crystal  symmetry  case  measured  method  calculated energy band gap [eV]
orthorhombic tellurium(IV) oxide  Fdd2  -  TeO2 (P41212): band gap = 3.58 eV (powder, 295 K, diffuse reflectance)  HSE06 hybrid DFT  4.48
YSc2Te4  C2/m  (001) surface, 19.2 Å film  -  HSE03  0.00
monoclinic AuAsTe  C2/m  (100) facet, 11.9 Å film  -  v2-sregTM  0.00
KCdBiCl6  P312  (11-20) surface, 13.8 Å film  -  HSE06 hybrid DFT  4.70
HfPt8  I4/mmm  (100) surface, 4.2 Å film  -  HSE06 hybrid DFT  0.00
orthorhombic platinum disulphide  Pbca  -  PtS2 (P-3m1): band gap = 0.95 eV (layer-type structure)  sX-LDA  1.70
HfNbN  P4/nmm  -  -  PBEsol+DMFT  0.00
MgNb2Rh3  P4/mmm  (110) surface, 4.1 Å film  -  HSE06 hybrid DFT  0.00
monoclinic scandium sesquitelluride  P2₁/m  (010) facet, 6.1 Å film  -  HSE12s  1.38
tetragonal Si₇C  I4̄2m  -  -  TASK  0.77
hexagonal GaNiPtSc  P6₃mc  (101̄0) facet, 3.6 Å film  -  HISS+SOC  0.00
tetragonal In₂TaTi₃  P4/mmm  (110) facet, 9.3 Å film  -  HSE06 hybrid DFT  0.00
hexagonal InTi₄C₂P  P6̄m2  -  -  HSE06 hybrid DFT  0.00
rhombohedral SnVO₂  R3̄m  (112̄0) facet, 9.1 Å film  -  HSE06 hybrid DFT  0.00
CoPdCuSn  P3m1  (11-20) surface, 3.9 Å film  -  r2SCAN meta-GGA  0.00
monoclinic NbCa₂N₃  C2/c  (001) facet, 7.9 Å film  -  HSE06 hybrid DFT  2.62
YMoN3  Ama2  -  -  mBEEF  1.29
orthorhombic Cu₂NiSc₃  Cmmm  -  -  r2SCAN meta-GGA  0.00
rhombohedral WTa₃C₃  R3m  (112̄0) facet, 6.1 Å film  -  r2SCAN meta-GGA  0.00
hexagonal Sn₂Ta  P6₂22  (0001) facet, 7.4 Å film  -  r2SCAN meta-GGA  0.00
La3Ir  Pnma  (100) surface, 7.3 Å film  -  DFT (PBEsol)  0.00
tetragonal AlGa₂LaMg  I4̄m2  (100) facet, 6.5 Å film  -  HSE06 hybrid DFT  0.00
triclinic AlMo₃V₃  P1̄  (100) facet, 10.2 Å film  -  HSE12  0.00
Hf4CrN4  I4/m  -  -  HSE03  0.00